Calculations on AgCo5Al6 in Cmmm with BEEF-vdW yield a volume of 12.5 Å³/atom. With PET-MAD-S 1.6 (machine-learned potential), we obtain for BeZnSi2P4 in C2 a volume of 17.8 Å³/atom. Calculations on Ba3Ga2Ge2 in Immm (+2.4% biaxial strain in the (001) plane) with DFT-r2SCAN yield a volume of 32.2 Å³/atom. With DFT-r2SCAN, we obtain for bismuth niobate (BiNbO4) in Cmc2_1 ((001) plane strained biaxially by +0.75%) a volume of 14.0 Å³/atom. As measured, unstrained BiNbO4 (P-1) has a volume of 13.55 Å³/atom (diffraction). With r²SCAN+D3(BJ), we obtain for ZrSeTe in C2/m (-1.6% [010] uniaxial strain) a volume of 28.2 Å³/atom. With DFT-r2SCAN, we obtain for PtPdSi2 in P2_1/m ((010) plane strained biaxially by +3.6%) a volume of 15.3 Å³/atom. With DFT (LDA), we obtain for Rb2LiCdF6 in Fm-3m a volume of 13.7 Å³/atom. Calculations on C5H5Br5 in P2_1/c (at 8 gigapascals) with rVV10 yield a volume of 12.7 Å³/atom. When C5H5Br5 (P21/c) at ambient pressure is measured, the volume is 16.50 Å³/atom (150 K, diffraction). Calculations on lanthanum scandate (LaScO3) in P3m1 with DFT-PBEsol yield a volume of 13.6 Å³/atom. Experiment gives LaScO3 (Pnma) a volume of 13.31 Å³/atom (diffraction). With DFT-r2SCAN, we obtain for V5Pd in C2/m ((001) plane strained biaxially by -1.5%) a volume of 13.2 Å³/atom. Calculations on ZrTaW2C4 in C2/m (at 1.5 gigapascals) with optB88-vdW yield a volume of 11.3 Å³/atom. Calculations on CrFe2Al in P4/mmm with DFT-HSE06 yield a volume of 10.8 Å³/atom.